First-principles data

r2SCAN meta-GGA gives Zn17 Zr3 in Im-3 a calculated band gap of 0.00 eV. HSE06 hybrid DFT predicts that Os4SeS7 in R3 has a calculated band gap of 0.67 eV. HSE06 hybrid DFT gives Ca6 Rb2 Sr1 in P-3m1 a calculated band gap of 0.00 eV. HSE06 hybrid DFT predicts that Be3 Te4 Zn1 in P-43m has a calculated band gap of 2.71 eV. In experiments on ZnS0.5Te0.5 (alloy), the band gap is 2.36 eV. HSE06 hybrid DFT predicts that Zn2TeS in Cm has a calculated band gap of 2.11 eV. r2SCAN meta-GGA gives Cu6 Se1 Te2 in P-3m1 a calculated band gap of 0.00 eV. r²SCAN+U predicts that O6 W2 Zn1 in Pmn21 has a calculated band gap of 0.56 eV. r²SCAN+rVV10 predicts that Sb1 Sc1 Ti1 in Pnma has a calculated band gap of 0.00 eV. r2SCAN meta-GGA predicts that N10 Sr5 Ta1 Ti4 in P4/n has a calculated band gap of 0.00 eV. r2SCAN meta-GGA gives Ag2 Bi1 Cu4 O8 in P2/m a calculated band gap of 0.00 eV. GW (G0W0 from r²SCAN) gives Al1 Cd1 Ga1 Se4 in I-4 a calculated band gap of 3.13 eV. HSE06 hybrid DFT predicts that Cd2 Hg2 Mg1 Te5 in I-4m2 has a calculated band gap of 1.05 eV. r2SCAN meta-GGA predicts that BeGa23Nb5PO48 in Cm has a calculated band gap of 0.52 eV. HSE06 hybrid DFT gives Ba1 F1 O4 P1 Zn1 in P1 a calculated band gap of 6.32 eV. r2SCAN meta-GGA gives Li1 Mg22 Tb6 in Fm-3m (remark: 4f levels left out) a calculated band gap of 0.00 eV. r2SCAN meta-GGA predicts that Cu23 O12 in P-3m1 has a calculated band gap of 0.00 eV. HSE06 hybrid DFT gives CsLi4AlAs2S in Ibam a calculated band gap of 2.27 eV. HSE06 hybrid DFT predicts that Ag1 Ba1 Li1 Te2 in I-4m2 has a calculated band gap of 1.50 eV. HSEsol predicts that Ag1 I12 K5 Pb3 in Pm has a calculated band gap of 3.48 eV. When Ga2 S3 (monoclinic, Cc) is measured, the band gap is 3.05 eV (single crystal, 300 K, thermoreflectance). r²SCAN+rVV10 predicts that Ga2 S3 in Cmc21 has a calculated band gap of 2.73 eV. r2SCAN meta-GGA gives ThFe5 in P6/mmm a calculated band gap of 0.00 eV. r2SCAN meta-GGA gives TlSr2InV2O10 in P-1 a calculated band gap of 2.99 eV. HSE06 hybrid DFT predicts that MgTi(BO3)2 in R-3 has a calculated band gap of 4.69 eV. HSE06 hybrid DFT gives ordered K0.75Li0.25Si in P213 a calculated band gap of 2.22 eV. an optimally tuned hybrid with spin-orbit coupling predicts that Cu3Ga2Al9O18 in P-1 has a calculated band gap of 4.41 eV. HSE06 hybrid DFT predicts that Ge9 Se2 in P-3m1 has a calculated band gap of 0.64 eV. HSE06 hybrid DFT gives Ca1 O6 Ru2 in P-31m a calculated band gap of 2.35 eV. HSE06 hybrid DFT predicts that B2 C2 Ca1 in I4/mcm has a calculated band gap of 1.00 eV. r²SCAN+rVV10 predicts that Cu3Ga4Se8 in P1 has a calculated band gap of 0.00 eV. HSE06 hybrid DFT predicts that AlV3O9 in C2/c has a calculated band gap of 3.90 eV. r2SCAN meta-GGA gives Cs1 O6 Ti3 in C2/m a calculated band gap of 0.00 eV. Experimentally, Cu1 Nb3 O8 (P21/c) has a band gap of 1.27 eV (powder, optical absorption edge). HSE06 hybrid DFT predicts that Cu1 Nb3 O8 in P21/c has a calculated band gap of 1.78 eV.